Simulation summary

* orthorhombic Sr$_2$NiRhSn$_4$ (Amm2, #38): DFT (r2SCAN) Fermi-level density of states 0.40 per eV per atom
* hexagonal La$_3$Mg$_3$Pd$_2$Au (P$\bar{6}$2m, #189): DFT (r2SCAN) NN Mg–Au separation 2.79 Å, NN Mg–Pd separation 3.04 Å, NN La–Pd separation 3.14 Å
* RbPb2CeCl8 (P2/m): r2SCAN+U E$_{form}$ -1.9 eV per atom
* tetragonal BaPdIn$_3$ (I4mm, #107): DFT (r2SCAN) E$_{form}$ -0.6 eV per atom
* In2TeS5 (P1): r2SCAN+rVV10 C24 2.0 GPa, C25 -4.9 GPa, C26 -9.7 GPa, C34 -9.4 GPa, C35 -5.6 GPa, C36 -0.1 GPa
* ZrSnSi2O7 (C2): DFT (r2SCAN) C11 280 GPa, C12 63.6 GPa, C13 95.8 GPa, C22 149 GPa, C23 101 GPa, C33 197 GPa
* monoclinic AsP$_2$BrO$_8$ (C2/m, #12): DFT (r2SCAN) electric field gradient (EFG) V$_{zz}$ at bromine nuclei 170 ×10²¹ V/m², EFG asymmetry parameter η at the Br site 0.01, Br quadrupolar coupling constant C$_Q$ (absolute value) 1269 MHz, highest-frequency Br NQR line 635 MHz
* tetragonal ordered InSb$_{0.5}$As$_{0.5}$ (I$\bar{4}$2d, #122): hybrid DFT (HSE06) calculated E$_g$^dir 0.32 eV, calculated band gap including spin-orbit coupling 0.14 eV, calculated SOC-corrected minimum direct gap 0.14 eV [expt.: InSb0.5As0.5 (alloy, zinc blende, F-43m): band gap 0.11 eV (film, 5 K, magneto-infrared transmission)]